DFT results

When CoLiSbO4 in P21/m, monoclinic is calculated with r2SCAN+U, the volume is 12.0 Å³ per atom.
We ran PBE on V3TiHf2 in P63/mmc, hexagonal and found that its net spin moment is 0.00 μB per atom.
When SnMn2Ba2As4 in Pm, monoclinic is calculated with r2SCAN, the theoretical density is 5.17 g cm⁻³, the decomposition energy ΔE_d (compound minus competing phases) is 154 meV/atom, the cohesive energy is 3.55 eV per atom and the DOS at E_F is 0.21 per eV per atom.
We ran HSE06 on ZrNiS2 in C2/m, monoclinic and found that its theoretical E_g is 0.34 eV.
We ran r2SCAN on Mn3Li2Na5Se10 in C2/m, monoclinic and found that its net spin moment is 0.40 μB per atom.
When ordered PdI2.5Br0.5 in Cc, monoclinic is calculated with r2SCAN+rVV10, the formation energy per atom is -0.22 eV per atom.
When Ba5AuBi2 in I4/mcm is calculated with PBE, the theoretical density is 6.33 g cm⁻³, the decomposition energy ΔE_d (compound minus competing phases) is 71 meV/atom, the cohesive energy is 2.93 eV per atom and the DOS at E_F is 0.96 per eV per atom.
Experiment gives WBi2O6 (Pca21) a volume of 13.53 Å³/atom (296 K, diffraction). We ran HSE06+D3 on russellite WBi2O6 and found that its volume is 13.3 Å³ per atom.
We ran PBEsol, harmonic on ordered SrHf0.5Zr0.5O3 in Fm-3m, cubic and found that its lowest zone-centre optic phonon wavenumber calculated with PBEsol (negative when imaginary) is -179 cm-1, its highest Γ-point phonon frequency without LO-TO splitting (PBEsol) is 858 cm-1, its min ω_ph(q) over cell-doubling q (PBEsol, < 0 if imaginary) is -167 cm-1, its largest imaginary phonon frequency from PBEsol (shown as negative, 0 if none) is -179 cm-1 and its PBEsol highest phonon frequency ω_max is 858 cm-1.
We ran PBE on α-B6O and found that its net spin moment is 0.00 μB per atom.
We ran r2SCAN+U on TiMnO2F4 in P1, triclinic and found that its volume is 11.7 Å³ per atom.
We ran r2SCAN+U on Al3FeO6 in R32, rhombohedral and found that its net spin moment is 0.00 μB per atom.
When Na2ZrP2O8 in P-3, trigonal is calculated with r2SCAN, the volume is 14.0 Å³ per atom.
When Fe2Mn2GeP in P-6, hexagonal is calculated with r2SCAN, the volume is 12.1 Å³ per atom.
When Cu4ZrP3 in R-3m, rhombohedral is calculated with r2SCAN, the net spin moment is 0.00 μB per atom.
When MnCrSbO6 in P42nm is calculated with r2SCAN+U, the formation energy per atom is -1.94 eV per atom.
When Cs6Po2BrCl in P4mm is calculated with r2SCAN+rVV10, the net spin moment is 0.00 μB per atom.
We ran r2SCAN+U on FeCuNa2O4 in R-3m, rhombohedral and found that its volume is 10.3 Å³ per atom.
We ran r2SCAN+U on CoZnO2 in Pmc21, orthorhombic and found that its formation energy per atom is -1.47 eV per atom.
When YLiRb2H6 in Fm-3m, cubic is calculated with PBE, the formation energy per atom is -0.26 eV per atom.
We ran HSE06 on HgAgSBr in P4/mmm, tetragonal and found that its theoretical E_g is 2.19 eV.
In the lab, LuRbS2 (R-3m) shows a volume of 26.25 Å³/atom (293 K, diffraction). When LuRbS2 in R-3m, rhombohedral is calculated with r2SCAN+rVV10, the volume is 25.7 Å³ per atom.
We ran PBE on Mg3S2F2 in R-3m, rhombohedral and found that its volume is 17.9 Å³ per atom.
Experimentally, Se (P3121) has a band gap of 1.8 eV (298 K). We ran PBE on trigonal Se and found that its theoretical E_g is 1.03 eV.
Measurements on SnBr2 (Pnma) find a band gap of 3.5 eV (single crystal, 300 K, optical absorption). We ran r2SCAN+rVV10 on SnBr2 in Fm-3m, cubic and found that its theoretical E_g is 2.39 eV.
When MnCl3 in C2/c, monoclinic is calculated with r2SCAN+U+rVV10, the highest magnetic moment on any atom is 3.85 μ_B, the net magnetization is 0.54 T, the magnitude of the spin polarisation P at the Fermi energy is 100 % and the ferromagnetic stabilization energy relative to the lowest competing magnetic order is 17 meV per magnetic atom.
We ran PBE on β-KSiH3 and found that its theoretical E_g^dir is 2.22 eV.
We ran r2SCAN on MnSc2GaO6 in R3m and found that its volume is 11.0 Å³ per atom.
In experiments on WO3 (Pm-3m), the formation enthalpy is -843 kJ/mol (ReO3 type). When WO3 in Pm-3m is calculated with r2SCAN, the formation energy per atom is -2.25 eV per atom.
Experiment gives YF3 (Pnma) a volume of 11.96 Å³/atom (diffraction). We ran r2SCAN+rVV10 on YF3 in Pm-3m and found that its volume is 20.5 Å³ per atom.
When NiMn12Cl21F5 in P1 is calculated with r2SCAN+U+rVV10, the theoretical density is 3.06 g cm⁻³ and the decomposition energy ΔE_d (compound minus competing phases) is 34 meV/atom.
We ran r2SCAN+U on AlCoGdLaO6 in Pc, monoclinic and found that its net spin moment is 0.00 μB per atom.